DFT results

Mg₅Zn₃O₈ (Pm) was studied in SevenNet-0 (machine-learned potential), where its atomic volume equals 12 A^3/atom.

Within PBEsol, SnSiO₄ (P6₃) is found to have an atomic volume of 19 A^3/atom.

Al₅NP₃As (Imm2) was studied in PBEsol, where its atomic volume equals 18 A^3/atom.

Within r2SCAN, ScCuSe₂ (P3̄m1) is found to have an atomic volume of 19 A^3/atom.

CdInGaGeN₄ (I4̄) was studied in r2SCAN, where its atomic volume equals 13 A^3/atom.

In2Po5 (C2/m) was studied in rVV10, where its atomic volume equals 38 A^3/atom.

Mg₅YAg₆ (P2/m) was studied in PET-OMat-S (machine-learned potential), where its atomic volume equals 20 A^3/atom.

Sr2Mo3WS12 (C2) was studied in PET-OMAD-S (machine-learned potential), where its atomic volume equals 23 A^3/atom.

Ti3Te4 (C2/m) was studied in LDA, where its atomic volume equals 23 A^3/atom.

Within PBEsol, Ca₃SO₅ (Imm2) is found to have an atomic volume of 14 A^3/atom.

Ag₄Pt₅ (I4/mmm) was studied in HSE06, where its atomic volume equals 16 A^3/atom.

Sc₂SiBr₂ (C2/m) was studied in r2SCAN+D3(BJ), where its atomic volume equals 24 A^3/atom.

Ti2TaNbRu2Al10 (I4/mmm) was studied in r2SCAN, where its atomic volume equals 15 A^3/atom.

Sr₂ScTiO₆ (Fm3̄m) was studied in vdW-DF-cx, where its atomic volume equals 13 A^3/atom.

Within BLYP+D3(BJ), CsLiTeBr2Cl4 (C2) is found to have an atomic volume of 33 A^3/atom.

LuCuO2 (R-3m) was studied in HSE06, where its atomic volume equals 15 A^3/atom.

Within PBEsol, ScIn₃Cr₂O₁₂ (Amm2) is found to have an atomic volume of 12 A^3/atom.

Within r2SCAN, Rh2In5 (C2/m) is found to have an atomic volume of 20 A^3/atom.

Within PET-OMat-S (machine-learned potential), Mo₃Ag (Cmmm) is found to have an atomic volume of 16 A^3/atom.

Within PBEsol, Zr₂TiPd₃GeSi₂ (Imm2) is found to have an atomic volume of 18 A^3/atom.

Within r2SCAN, HfIrGe (P6₃mc) is found to have an atomic volume of 17 A^3/atom.

Within SevenNet-l3i5 (machine-learned potential), Ni3Ti-type ZrPd₃ is found to have an atomic volume of 16 A^3/atom. Experimentally, ZrPd3 (P63/mmc) has a volume of 15.74 Å³/atom (diffraction).

La4BiAs2Te (P2/m) was studied in PBEsol, where its atomic volume equals 31 A^3/atom.

Nb₁₂Al₅SiC₆ (P6̄2m) was studied in r2SCAN, where its atomic volume equals 14 A^3/atom.